Computed values

Formula	Space group	System	Method	Remark	Net magnetic moment [μB per atom]	measured
D022 VPt3	I4/mmm, no. 139	-	vdW-DF-cx	-	0.12	saturation moment per atom = 0.025 μB (4.2 K, high-field magnetization to 150 kOe)
Ni5Ge	-	thin (100)-oriented layer, about 11 Å thick, with Pd for the outermost Ni	DFT-HSE06	-	0.39	-
Mn2ReCdGe2	Cccm, no. 66	-	DFT-PBEsol	-	0.70	-
PdNi4	-	thin (110)-oriented layer, about 9 Å thick ({100} on the underlying cubic axes), with Fe for the outermost Pd	DFT-HSE06	doubtful: the run may have ended in a false, metastable or unconverged electronic or spin state	1.02	-
Na2TiNi2S4(010) surface	C2/m, no. 12	5.2 Å film	DFT-HSE06	-	0.30	-
Pt3Ni4	R3m	(11-20) surface, 6.6 Å film	DFT-PBEsol	-	0.57	-
DyTaO4	P2/c, no. 13	-	DFT-HSE06	not the ground state	0.83	-
AgNiO2	-	thin (001)-oriented layer, about 7 Å thick (on the ordered crystal's own axes), with Au for the outermost Ag	DFT-r2SCAN	-	0.28	-
TiAl7O12	P1	-	DFT-PBEsol	-	0.05	-
YbFe4Ge2(100) surface	P4_2/mnm, no. 136	7.1 Å film	DFT-HSE06	-	1.44	-
MnGa3	P42/mnm	-	PBEsol+SOC	-	0.25	-
RbCrSe2	R3m, no. 160	-	DFT-HSE06	-	0.75	-